How well do first-principles methods describe LiTiO(PO4) (Pnma)?

Volume. Measurements give 10.67 Å³/atom (diffraction). Calculations give 11.04 Å³/atom with CHGNet 0.3.0 (machine-learned potential), 10.67 Å³/atom with r²SCAN+U, 10.54 Å³/atom with r²SCAN+rVV10, 10.66 Å³/atom with DFT-r2SCAN and 10.27 Å³/atom with DFT (LDA).